Calculated properties

crystal & space group & case & method & remark & energy of formation [eV per atom] & expt. \\
\hline
shcherbinaite (V2O5) & - & - & LDA & doubtful: it includes the strain energy of another functional's geometry & -2.52 & formation enthalpy -373 kcal/mol (298 K) \\
HfTi3O8 & Immm & - & GGA-PBEsol & - & -3.25 & - \\
ilmenite-type ZnTiO3 & R-3 & - & LDA & doubtful: it includes the strain energy of another functional's geometry & -2.68 & formation enthalpy -309.1 kcal/mol, or -2.681 eV/atom (298 K) \\
Zr2GeSi3O12 & P2 & - & MACE-MPA-0+D3(BJ) (machine-learned potential) & - & -2.89 & - \\
ordered SnS0.5Se1.5 & C2/m & - & PET-MAD-S 1.6+D3(BJ) (machine-learned potential) & - & -0.47 & - \\
MgSiTe3 & R3m & 2D sheet, thickness 1 layer & rev-vdW-DF2 & doubtful: it includes the strain energy of another functional's geometry & -0.14 & - \\
PbO-type FeTe & - & - & optB88-vdW & doubtful: it includes the strain energy of another functional's geometry & 0.11 & - \\
ZnCdSiO4 & I2_12_12_1 & - & MACE-MPA-0+D3(BJ) (machine-learned potential) & - & -2.08 & - \\
Ti3Zr2HfN6 & C2/m & - & GGA-PBEsol & - & -1.90 & - \\
TiPBr & P3m1 & 2D sheet, thickness 1 layer & PET-OMat-S+D3(BJ) (machine-learned potential) & - & -0.79 & - \\
GeSb2Te4 & R3m & sheet, 1 layer & r²SCAN & doubtful: it includes the strain energy of another functional's geometry & -0.08 & - \\
TiMo2WFe8 & P3m1 & - & PET-OMat-S (machine-learned potential) & - & -0.08 & - \\
AlYO3 & R32 & - & GGA-PBEsol & - & -3.18 & AlYO3 (perovskite, Pnma): formation enthalpy -1813.4 kJ/mol (298 K) \\
HgSn3SeTe3 & Amm2 & - & LDA & - & -0.30 & - \\
Mo4Nb3 & C2/m & - & PET-MAD-S 1.6 (machine-learned potential) & - & -0.04 & - \\
HfZr2TiN4 & P4/mmm & - & r²SCAN & - & -1.95 & - \\
Mo3WS6Te2 & Pm & - & PBE+D3(BJ) & - & -0.76 & - \\
ZrHf2Se6 & C2/m & 2D sheet, thickness 1 layer & MACE-MPA-0+D3(BJ) (machine-learned potential) & - & -1.26 & - \\
Al2NiCo & P2_1 & - & PET-OMat-S (machine-learned potential) & - & -0.52 & - \\
MgGaAlO4 & Imma & - & PBE+D3(BJ) & doubtful: it includes the strain energy of another functional's geometry & -2.60 & - \\
Al2GaN3 & Cmc2_1 & - & MACE-MPA-0 (machine-learned potential) & - & -1.15 & - \\
HfAl4ZnN6 & Cm & - & rSCAN & doubtful: it includes the strain energy of another functional's geometry & -1.43 & - \\
ordered W0.5Mo0.5O2 & Cm & 2D sheet, thickness 1 layer & GGA-PBE & doubtful: it includes the strain energy of another functional's geometry & -1.92 & - \\
Ru3Rh2Al5 & C2/m & - & GGA-PBE & doubtful: it includes the strain energy of another functional's geometry & -0.82 & - \\
BaCaGa4P4 & P-3m1 & - & r²SCAN & doubtful: it includes the strain energy of another functional's geometry & -0.77 & - \\
SnGaMn & P4/nmm & - & MACE-MPA-0 (machine-learned potential) & - & -0.07 & - \\
In4NAs2Sb & Pmm2 & - & PET-OMAD-S (machine-learned potential) & - & 0.04 & - \\
spinel CdY2Se4 & Fd-3m & - & PET-MAD-S 1.6 (machine-learned potential) & - & -1.79 & - \\
NaBH4 & P4_2/nmc & - & LDA & doubtful: it includes the strain energy of another functional's geometry & -0.43 & NaBH4 (Fm-3m): formation enthalpy -0.3168 eV/atom (powder, 298.15 K, calorimetry of hydrolysis in aqueous HCl) \\
Cu2SrGe2 & I4/mmm & - & SevenNet-l3i5 (machine-learned potential) & - & -0.37 & - \\
Cu4ZnCa & P-6m2 & - & MACE-MPA-0 (machine-learned potential) & - & -0.15 & - \\
Al5Cu3Ni2 & Cm & - & PET-OMat-S (machine-learned potential) & - & -0.38 & - \\